Computed values

Task: estimate the r²SCAN result for PaW₂ (Fd-3m, No. 227).
Answer: bulk modulus 190 GPa

Task: estimate the r²SCAN result for Na7EuBe8SiO4(AsO4)7 (C2).
Answer: density 3.53 g/cm³, energy above competing phases 19 meV/atom and cohesive energy 4.99 eV/atom

Q: What does PBEsol give for Ta₆CN₂ (P-31m, No. 162)?
A: The shear modulus is 144 GPa and the Young's modulus is 372 GPa.

Task: estimate the r²SCAN result for Ti2FeRh (Fm-3m).
Answer: largest atomic moment 1.89 μB, magnetisation 0.17 T, size of the spin polarisation at Fermi level 44 % and lead of parallel spins over the best other order 33 meV per magnetic atom

Q: What does r²SCAN give for Zr₃NbAs₄ (Pm-3m, No. 221)?
A: The shear modulus is 67 GPa and the Young's modulus is 171 GPa.

Q: What does r2SCAN+rVV10 give for a (10-11)-oriented ordered Ga₀.₂Al₀.₈N surface (P6₃mc, No. 186) (remark: may be polar)?
A: The surface energy is 2.86 J/m2.

Q: What does r2SCAN+rVV10 give for a (001)-oriented Ba₂TaSbP₂ surface (Pnma, No. 62)?
A: The surface energy is 0.67 J/m2.

Task: estimate the r²SCAN result for Ba₂La₃ZnS₄ (I4/mmm, No. 139).
Answer: energy of formation -1.91 eV/atom

Q: What does G₀W₀@r2SCAN give for ScInSe2 (P63/mmc) (start: r²SCAN)?
A: The least direct gap by G0W0 from r2SCAN is 1.99 eV and the excess of the least direct gap over the band gap by G0W0 from r2SCAN is 1.19 eV.

Q: What does r2SCAN+rVV10 give for Zr3Tl2B4 (P-6m2)?
A: The density is 9.04 g/cm³, the cohesive energy is 6.04 eV/atom and the states at Fermi level is 0.356 per eV per atom.

Q: What does r²SCAN give for VAuB (Cmcm, No. 63)?
A: The net moment is 0.00 μB/atom.

Q: What does the study of adsorption in HSE06+D4 (starting from r2SCAN's structures) give for the (0001) surface of PdHf8C4Br8 (P3m1)?
A: The adsorption energy of H by HSE06+D4 is 0.65 eV.

Q: What does the study of a defect (r2SCAN, along one configuration coordinate) give for a substitutional N impurity at the O site in PbZrSiO₅ (C2/c, No. 15)?
A: The room-temperature width of the acceptor's emission band is 0.60 eV and the defect's Huang-Rhys factor is 15.2.

Task: estimate the HSE06 result for ordered In₁.₅Ga₀.₅Ge₅N₈ (P1, No. 1).
Answer: calculated least direct gap 2.36 eV

Task: estimate the r2SCAN+rVV10 result for Mg₄Rh₇Sb₆ (Im-3m, No. 229).
Answer: bulk modulus 135 GPa

Q: What does r²SCAN give for Bi4Si3Se12 (I-43d)?
A: The bulk modulus is 19 GPa.

Task: estimate the r²SCAN result for Sr4SnO6 (R-3c).
Answer: shear modulus 53 GPa and Young's modulus 134 GPa

Q: What does r²SCAN give for 2H-TaSe₂ (P6₃/mmc, No. 194)?
A: The density is 8.01 g/cm³.
Measurements on it find a density of 8.66 g/cm³ (2H).

Task: estimate the r²SCAN result for NiGaSi (P4/mbm).
Answer: energy of formation -0.22 eV/atom

Q: What does r²SCAN give for Nb₅Rh₆Sb₆ (Cm, No. 8)?
A: The shear modulus is 59 GPa and the Young's modulus is 156 GPa.

Task: estimate the r2SCAN+rVV10 result for InCrNbO7 (P-3).
Answer: energy of formation -2.13 eV/atom

Task: estimate the the study of a defect (r2SCAN, against HSE06's band edges) result for H at an interstitial site in LaOSe (I4/mmm, No. 139).
Answer: defect's formation energy in mid-gap, under the growth that favours it 1.29 eV

Task: estimate the r²SCAN result for Ca₃AuN (Pm-3m, No. 221).
Answer: energy of formation -0.84 eV/atom

Q: What does LDA give for Ti₂TaMo₃Ru (Pnma, No. 62) (compare: mixture)?
A: The volume in LDA is 14.93 Å³ per atom and the formation energy in LDA is -0.323 eV per atom.

Task: estimate the r²SCAN result for a (151)-oriented TaIrB₃ surface (Cmcm, No. 63).
Answer: surface energy 1.90 J/m2

Task: estimate the r²SCAN result for LaNiO₃ (P6₃/mmc, No. 194).
Answer: volume 11.3 Å³/atom
Experiment gives LaNiO3 (R-3c) a volume of 11.25 Å³/atom (diffraction).

Task: estimate the r²SCAN result for Cu₂PdAuO₄ (Pnnm, No. 58).
Answer: shear modulus 31 GPa and Young's modulus 86 GPa

Task: estimate the r²SCAN result for Sc₂SiTe (Cmcm, No. 63).
Answer: shear modulus 39 GPa and Young's modulus 92 GPa

Q: What does r2SCAN+rVV10 give for BaLu₂Te₄ (R-3m, No. 166)?
A: The density is 6.71 g/cm³, the energy above competing phases is 137 meV/atom and the cohesive energy is 4.68 eV/atom.

Q: What does r²SCAN give for RaTm₂Se₄ (Pnma, No. 62) (remark: 4f levels left out)?
A: The calculated band gap is 1.86 eV.

Q: What does r2SCAN+rVV10 give for Mg₂HfSn₂Se₈ (C2/m, No. 12)?
A: The shear modulus is 27 GPa and the Young's modulus is 67 GPa.

Q: What does r²SCAN give for ThPdIn (P-62m)?
A: The volume is 23.3 Å³/atom.